Calculated properties

cubic antiperovskite Sr₃NAs by DFT (LDA) → calculated band gap 0.32 eV
cubic cesium potassium antimonide, P = 3 GPa by LDA (VWN) → calculated band gap 1.26 eV [measured: CsK2Sb (Fm-3m) at ambient pressure: band gap 1.0 eV]
rocksalt magnesium oxide, P = 3 GPa by GW (G₀W₀@PBEsol) → calculated band gap 7.40 eV [measured: MgO (cubic, Fm-3m) at ambient pressure: band gap 7.5 eV]
AgAlSi [P4/nmm] by DFT-PBEsol → calculated band gap 0.00 eV
B₂AlAs₃ [I-4m2] by rSCAN → calculated band gap 0.89 eV
ordered Cd₀.₅Hg₀.₅Se₀.₅Te₀.₅ [R3m] by r2SCAN0 → calculated band gap 1.27 eV
rocksalt barium selenide, +1.5% equibiaxial strain in (001) by MS2 → calculated band gap 2.29 eV [measured: unstrained BaSe (NaCl type, Fm-3m): band gap 3.42 eV (single crystal, 2 K, indirect, X conduction band to Γ valence band)]
CaCu₂Si₂ [I4/mmm], in the SrCu₂Si₂ lattice by DFT-PBEsol → calculated band gap 0.00 eV
TiSnS₄ [I-4], in the ZrSnS₄ lattice by HSE03 → calculated band gap 1.75 eV
cubic antiperovskite La₃AlN by LDA+SOC → calculated band gap 0.00 eV
tetra-auricupride (AuCu), P = 12 GPa by DFT-r2SCAN → calculated band gap 0.00 eV
AlBN2 [Cm] by HSE06@PBE → calculated band gap 5.65 eV
ordered RbI₀.₅Br₀.₅ [P4/mmm] by DFT-r2SCAN → calculated band gap 4.56 eV
BaCu₂As₂ [I4/mmm] by DFT-PBEsol → calculated band gap 0.00 eV
ordered Ge₀.₇₅Si₀.₂₅ [P-4m2], +1.5% equibiaxial strain in (001) by PBE0 → calculated band gap 1.32 eV
MgGeN2 [R3m] by DFT-PBEsol (remark: doubtful) → calculated band gap 0.25 eV [measured: MgGeN2 (Pna21): band gap 4.28 eV (film, optical transmittance)]